Simulation summary

formula  symmetry  case  theory  remark  result  experiment
ordered Al0.5Ga1.5O3  R3, no. 146  +1.6% (10-10) biaxial strain  DFT-PBEsol  -  lattice parameter c 13.56 Å; D_calc 5.733 g/cm^3; avg. NN distance rNN 1.913 Å; shortest O–neighbor distance in the first coordination shell 1.883 Å; distance from oxygen to the furthest atom in its first coordination sphere 2.136 Å; relative change in the (10-10) interplanar spacing -1.160 %  -
CuGaW2O8  P2, no. 3  -3% strain along [100], no Poisson relaxation  DFT-PBE  doubtful: the differences between the cells may be largely numerical noise or rounding  electron effective mass m* 1.60 mₑ  -
YbMg2Sb2  P-3m1  -0.75% biaxial strain in the (0001) plane  PET-OMat-S (machine-learned potential)  doubtful: it relaxed to a cell whose proportions differ from the given one's by over 8%; without LO-TO splitting  ω_max(Γ) 227 1/cm  -
InBPSb  Pmm2  -  r2SCAN+rVV10  doubtful  mean Fermi speed 6.723 10⁵ m/s  -
TiCoNi2Al2  Amm2, no. 38  under an applied pressure of 8 GPa  MS2  -  DOS within ~0.2 eV of EF 0.585 states/eV per atom  -
Ge7Si5  Cm, no. 8  shear strain of +3% between the [001] and [010] directions  MACE-MPA-0 (machine-learned potential)  -  strain energy Es 2.770 meV/atom; shearing stress 1.331 GPa  -
In3PAs2  Imm2, no. 44  -  SevenNet-l3i5 (machine-learned potential)  -  volume per atom 28.6 Å3/atom  -
Na4BN2Cl  P4/mmm, no. 123  lattice parameters set to Ag4BN2Cl values  DFT-PBEsol  -  avg. NN distance rNN 1.952 Å; average nearest-neighbor distance at the 2-coordinate Na site 2.213 Å  -
ordered Sn0.625Si0.375  P3m1, no. 156  -  DFT-PBE  -  calculated Eg 0.00 eV  -
Pb2SiSe4  P21/c, no. 14  +1.5% (001) biaxial strain  GFN1-xTB (tight binding)  -  strain energy Es 1.182 meV/atom; half-trace of the in-plane stress tensor (compression negative) 0.480 GPa  -
TaNb2V2N5  R3m, no. 160  under an applied pressure of 2 GPa  DFT-PBEsol  -  DOS within ~0.2 eV of EF 0.637 states/eV per atom  -
LiAlTe2  R-3m  -  GW (G₀W₀@PBE)  -  calculated Eg 0.76 eV  -
SnO2  I41/amd, no. 141  lattice parameters set to TiO2 values  HSE03  -  calculated Eg 5.31 eV  unstrained SnO2 (P42/mnm): band gap 3.59 eV
EuO  R3m, no. 160  -  DFT-r2SCAN  not the ground state  magnetic moment per atom 0.00 μ_B/atom  EuO (rock-salt, Fm-3m): saturation moment per atom 3.4 μB
Ni  Fm-3m  -  DFT-PBE  -  magnetic moment per atom 0.62 μ_B/atom  saturation moment per atom 0.616 μB (extrapolated to 0 K)
GeSi2  P3m1, no. 156  -  GFN1-xTB (tight binding)  -  volume per atom 22.8 Å3/atom  -
FeTeS  Pmn21, no. 31  shear strain of +2.25% between the [001] and [100] directions  PET-OMat-S+D3(BJ) (machine-learned potential)  -  frequency of the lowest Γ-point optical mode (negative values denote imaginary frequencies) 129.2 1/cm  -
Hf2VRu3As3  Ima2, no. 46  -  DFT-PBE  -  unit-cell parameter a 7.560 Å; lattice parameter b 11.14 Å; lattice parameter c 6.734 Å  -
2H-Ge  -  -  optB88-vdW  -  volume per atom 24.4 Å3/atom  Ge (Fd-3m): volume 22.63 Å³/atom (298 K, diffraction)
W4S5Se3  Cm  Cm order with 55% unlike pairs  LAK  -  calculated minimum direct band gap 1.342 eV  -
ordered InSe0.75S0.25  Pm-3m, no. 221  uniaxial strain ε = -1.5% along [111]  DFT-PBEsol  without LO-TO splitting  ω_max(Γ) 157 1/cm  -
Hf4SiC  Imma, no. 74  -  DFT-r2SCAN  -  DOS within ~0.4 eV of EF 0.538 states/eV per atom  -
PtAu  P-6m2  +1% uniaxial strain along [0001], other dimensions held  DFT-r2SCAN  -  DOS within ~0.2 eV of EF 0.463 states/eV per atom; mean Fermi speed 8.041 10⁵ m/s; strain energy Es 1.401 meV/atom; applied uniaxial stress (σ > 0 for tension) 2.487 GPa  -
rock-salt SrSe  Fm-3m, no. 225  +1% (001) biaxial strain  PET-MAD-S 1.6 (machine-learned potential)  -  strain energy Es 2.099 meV/atom; half-trace of the in-plane stress tensor (compression negative) 1.063 GPa  -